r2SCAN+rVV10 run on Ag2HgSiTe3Se (space group P1) finished: atomic volume = 29.6 Å³/atom
DFT-r2SCAN run on HfZr2N4 (space group Pnma) finished: atomic volume = 12.1 Å³/atom
DFT-r2SCAN run on Th2Zn2In (space group Cmmm) finished: atomic volume = 24.3 Å³/atom
DFT-r2SCAN run on CaRh6GeBi3 (space group P-6m2) finished: atomic volume = 18.4 Å³/atom
DFT-r2SCAN run on Ba2AsBr (space group R-3m) finished: atomic volume = 39.0 Å³/atom
r2SCAN+rVV10 run on ordered Sn0.5Ge0.25Si0.25 (space group I-42d) finished: atomic volume = 27.6 Å³/atom
DFT-r2SCAN run on Ni5Si3 (space group P6_3/mcm) finished: atomic volume = 11.1 Å³/atom
DFT-r2SCAN run on Rh (space group Fm-3m) finished: atomic volume = 13.7 Å³/atom [measured: volume 13.75 Å³/atom (diffraction)]